Calculated properties

Ti4NiP (P4/mcc), -1.5% biaxial strain in the (100) plane | GGA-PBEsol | computed bandgap energy 0.0 eV
Cd2MnO4 (Fmmm), at 7.5 GPa | HSE | magnetic moment 0.0 μB/atom
PbLa2TiO6 (R32), at 6 GPa | LDA (remark: doubtful) | average electron effective mass 2.95 m₀
WSSe (P3m1) | GFN1-xTB (tight binding) | average electron effective mass 0.83 m₀
TiBiMn2O6 (R3) | revPBE (remark: doubtful: it includes the strain energy of another functional's geometry) | formation enthalpy -1.8 eV per atom
ScCuCr2S4 (P4/mmm) | r²SCAN | a-axis lattice constant 4.471 angstrom | lattice parameter c 6.671 angstrom | density ρ 4.244 g/cm3 | avg. NN distance rNN 2.335 angstrom | minimum first-shell coordination distance d_min of S 2.346 angstrom | distance from sulfur to the furthest atom in its first coordination sphere 2.346 angstrom
Sc2InN3 (Immm) | PET-OMat-S+D3(BJ) (machine-learned potential) | formation enthalpy -1.3 eV per atom
Pb2TeS (P4/mmm) | rev-vdW-DF2 | bulk elastic modulus 43 GPa
Cd2HgSeTe2 (P3m1) | GGA-PBE | formation enthalpy -0.4 eV per atom
natrite (disodium carbonate), -1.5% biaxial strain in the (001) plane | mBJ | computed bandgap energy 7.5 eV
stannic sulfide, 2D sheet | HSE06@PBE | ionization energy 7.3 eV
NbWO4 (Cmmm), +1.2% biaxial strain in the (001) plane | PET-MAD-S 1.6 (machine-learned potential) | average volume per atom 12 Å³ per atom
potassium hexafluorobromate(V) (R-3) | GGA-PBEsol | lowest ω_opt(Γ) (< 0 if imaginary) 51.68 cm⁻¹
ScPb2NbO6 (Pmm2) | HSEsol | computed bandgap energy 3.4 eV [experiment: ScPb2NbO6 (alloy, Pm-3m): band gap 3.2 eV (optical absorption edge)]
TaNbC2 (Pmm2) | PET-OMat-S (machine-learned potential) | formation enthalpy -0.2 eV per atom
Pt2Ni2GeSi3 (Pm), +0.5% uniaxial strain along [010] | GGA-PBEsol | electronic DOS in a window of about ±0.2 eV centered on the Fermi energy 0.240 states/eV per atom | strain energy 0.147 meV per atom | uniaxial tensile stress (negative in compression) 0.685 GPa
NbW6 (Fmmm), +1% uniaxial strain along [001], other dimensions held | PET-OMat-S (machine-learned potential) | strain energy 2.124 meV per atom | uniaxial tensile stress (negative in compression) 4.131 GPa
Mn2BiAs (P-6m2) | GGA-PBEsol | density ρ 9.012 g/cm3 | avg. NN distance rNN 2.581 angstrom | a-axis lattice constant 3.790 angstrom | lattice parameter c 5.834 angstrom | mean Bi-site bond distance (CN = 6) 2.742 angstrom
Ag2PbSbI (P3m1) | LDA (remark: doubtful: the gap is so narrow that the bands may be inverted) | average electron effective mass 0.21 m₀
Nb2AsP (Cc), +1.6% biaxial strain in the (001) plane, other dimensions held | GGA-PBEsol | strain energy 11.41 meV per atom | average in-plane stress (tensile positive) 7.059 GPa
FeCoPdNi (Pmmm), on the lattice of FePtPdNi | GGA-PBE | magnetic moment 1.4 μB/atom [experiment: unstrained FeCoPdNi (alloy, Fm-3m): saturation moment per atom 1.453 μB (50 K, isothermal magnetization)]
Li6AsPO8 (P23) | vdW-DF | average electron effective mass 0.70 m₀
Ga5AsSb4 (R3m), +1% biaxial strain in the (10-10) plane | GGA-PBEsol | lattice parameter c 52.68 angstrom | density ρ 5.449 g/cm3 | avg. NN distance rNN 2.591 angstrom | minimum first-shell coordination distance d_min of As 2.471 angstrom | distance from arsenic to the furthest atom in its first coordination sphere 2.577 angstrom | strain component in the direction normal to (10-10) -0.638 %
Fe6GaSn (P-6m2) | GGA-PBEsol | electronic DOS in a window of about ±0.2 eV centered on the Fermi energy 0.547 states/eV per atom | degree of spin polarisation around EF -25.03 % | largest local magnetic moment (spin contribution) 2.179 Bohr magnetons
Mg2TiZrO6 (R3) | rigid-ion Morse (force field) | isotropic shear modulus μ (Hill approximation) 70.96 GPa | Young's modulus (Voigt–Reuss–Hill average) 184.7 GPa | elastic stiffness c11 305.0 GPa | elastic stiffness c12 125.8 GPa | elastic stiffness c13 83.49 GPa | elastic stiffness c33 225.8 GPa
BiSbS2I2 (Pmn2_1), +1.5% uniaxial strain along [100] | LDA | computed direct gap Eg,dir 1.510 eV
AlBNAs (P-6m2), at 3 GPa | PBE+D3(BJ) | average volume per atom 14 Å³ per atom
TiPtSiGe (Pmn2_1), +1% uniaxial strain along [100] | GGA-PBE | average volume per atom 16 Å³ per atom
L1₁-ordered CuPt | GGA-PBE | electronic DOS in a window of about ±0.2 eV centered on the Fermi energy 0.433 states/eV per atom | Fermi velocity averaged over the Fermi surface 7.279 10⁵ m/s
PtFeCo3Ni3 (P4mm) | LDA | electronic DOS in a window of about ±0.2 eV centered on the Fermi energy 1.199 states/eV per atom | degree of spin polarisation around EF -62.47 % | largest local magnetic moment (spin contribution) 2.657 Bohr magnetons
C15 ZrV2 (Fd-3m) | GGA-PBEsol (remark: without LO-TO splitting) | highest Γ-point phonon frequency 255 cm⁻¹
CdZnTe2 (P-4m2), +1.6% uniaxial strain along [001], other dimensions held | MS2 | computed bandgap energy 1.1 eV